Q: What does PBEsol give for ordered Mg$_{0.75}$Cd$_{0.25}$O (Cm, monoclinic)?
A: The volume is 12.2 Å3/atom.

Q: What does PBE give for ordered Mg$_{0.25}$Cd$_{0.25}$Zn$_{0.5}$O (P3m1, trigonal) (P3m1 ordered phase, 20% dissimilar pairs)?
A: The a is 3.356 Å, the cell length c is 11.00 Å, the crystal density is 5.129 g/cm³ and the mean nearest-neighbor separation is 2.015 Å.

Task: estimate the PBEsol result for 14H-carborundum.
Answer: a 3.081 Å, cell length c 35.26 Å, crystal density 3.216 g/cm³, mean nearest-neighbor separation 1.886 Å and min. NN distance for Si 1.886 Å
Experimentally, it has a = 3.08, c = 35.277 Å (diffraction). Experimentally, SiC (phase not stated) has a density of 3.2 g/cm³ (fiber).

Task: estimate the EAM (force field) result for Ta2MoCo9 (R3m) (-0.8% biaxial strain in the (0001) plane).
Answer: volume 12.1 Å3/atom

Task: estimate the LDA result for La$_{3}$Si$_{2}$ (P4/mbm, tetragonal) (-2.4% (001) biaxial strain, out-of-plane dimension fixed).
Answer: near-Fermi-level density of states (DOS, window half-width ≈ 0.2 eV) 1.083 states/eV per atom, E(ε) − E(0) 15.90 meV/atom and mean biaxial stress (tension positive) -4.233 GPa

Task: estimate the LDA result for Hf4W3 (Imm2).
Answer: crystal density 16.59 g/cm³, mean nearest-neighbor separation 2.668 Å, a 2.798 Å, b lattice parameter 4.687 Å, cell length c 19.32 Å and average W-site bond length (12 nearest neighbors) 2.944 Å

Task: estimate the PBE result for ScPO$_{4}$ (scandium(III) phosphate) (I$\bar{4}$, tetragonal) (biaxially strained by +0.8% in the (001) plane).
Answer: lowest optical phonon frequency at Γ (imaginary shown as negative) 29.81 1/cm

Task: estimate the PET-OMat-S (machine-learned potential) result for Cs$_{4}$P$_{2}$S$_{5}$ (Cm, monoclinic).
Answer: bulk modulus B 14 GPa

Task: estimate the PBE+D3(BJ) result for Hg3S2Se (C2) (+1% biaxial strain in the (001) plane).
Answer: volume 24.9 Å3/atom

Q: What does PBEsol give for Al$_{3}$SbAs$_{2}$ (I$\bar{4}$m2, tetragonal)?
A: The enthalpy of formation is -0.30 eV/atom.

Q: What does PET-OMAD-S (machine-learned potential) give for Au$_{3}$Cu (Pm$\bar{3}$m, cubic)?
A: The bulk modulus B is 156 GPa.

Q: What does SevenNet-0 (machine-learned potential) give for a nanosheet of InTe (indium(II) telluride) (remark: without LO-TO splitting)?
A: The highest Γ-point phonon frequency is 194 1/cm.